We ran r²SCAN on TiCuAl2 (space group P4/mmm) and found that its elastic tensor component C13 is 87.70 GPa, its elastic tensor component C33 is 197.5 GPa, its elastic tensor component C44 is 105.8 GPa, its isotropically averaged Drude plasma energy is 4.685 eV, its bare in-plane plasma frequency ω_p,ab is 4.410 eV and its Drude plasma energy ħω_p along the c axis is 5.191 eV.
In experiments on TiB2 (P6/mmm), the C33 is 440 GPa (single crystal), the C44 is 260 GPa (single crystal, dynamic resonance), the Poisson's ratio is 0.11 (ceramic, hot pressed), the longitudinal speed of sound is 10.93 km/s (ceramic of density 4.452 g/cm3), the transverse speed of sound is 7000 m/s (ceramic) and the Debye temperature is 842 K. We ran GGA-PBEsol on hexagonal titanium diboride and found that its elastic tensor component C33 is 474.4 GPa, its elastic tensor component C44 is 275.6 GPa, its Voigt-Reuss-Hill Poisson ratio ν_VRH is 0.121, its polycrystalline longitudinal sound velocity is 11.67 km/s, its transverse sound velocity v_t of the polycrystalline aggregate is 7.662 km/s and its elastic Debye temperature θ_D is 1230 K.
We ran PET-MAD-S 1.6 (machine-learned potential) on MgCNi₃ (space group #221) (ε_biax = -1% in the (001) plane) and found that its V/N is 10.7 A^3/atom.
When barium aluminum tantalate (space group #225) is calculated with HSE06@PBE, the calculated band gap E_g is 5.46 eV.
When ScGaN2 (space group P-4m2) is calculated with MACE-MPA-0 (machine-learned potential), the E_f is -1.00 eV/atom.
We ran GGA-PBEsol on AlB2-type VB2 (space group P6/mmm) (at 5 GPa) and found that its basal-plane ρλ is 7.464 10⁻¹⁶ Ω m² and its c-axis resistivity scaling figure of merit (ρ_0λ) is 6.237 10⁻¹⁶ Ω m².
We ran PET-OMAD-S (machine-learned potential) on B2 MgAg (space group Pm-3m) and found that its Voigt-Reuss-Hill Poisson ratio ν_VRH is 0.322, its polycrystalline longitudinal sound velocity is 4.074 km/s, its transverse sound velocity v_t of the polycrystalline aggregate is 2.089 km/s and its elastic Debye temperature θ_D is 267.6 K.
In the lab, HgCs2O2 (I4/mmm) shows a = 4.35, c = 14.51 Å (diffraction). When HgCs₂O₂ (space group #139) is calculated with GGA-PBEsol, the lattice parameter a is 4.388 Å, the c is 14.42 Å, the density ρ is 5.961 g/cm^3 and the average nearest-neighbour interatomic distance is 2.330 Å.
Experiment gives SrAlGeH (P3m1) a = 4.244 Å (powder diffraction). When SrAlGeH (space group P3m1) is calculated with GGA-PBEsol, the lattice parameter a is 4.231 Å, the c is 4.843 Å, the density ρ is 4.163 g/cm^3, the average nearest-neighbour interatomic distance is 2.122 Å and the mean Sr–neighbor distance (3 nearest neighbors) is 2.485 Å.
In the lab, PtAl2 (Fm-3m) shows a volume of 17.20 Å³/atom (diffraction). When fluorite-type PtAl2 (space group Fm-3m) is calculated with GGA-PBE, the V/N is 17.6 A^3/atom.
We ran PET-OMAD-S (machine-learned potential) on ordered Zn₀.₇₅Cd₀.₂₅S (space group #215) and found that its V/N is 20.5 A^3/atom.
When rock-salt LaS (space group Fm-3m) (-2.4% biaxial strain in the (001) plane, other dimensions held) is calculated with GGA-PBE, the min. optical phonon freq. at Γ (imag. as negative) is 250.8 cm⁻¹.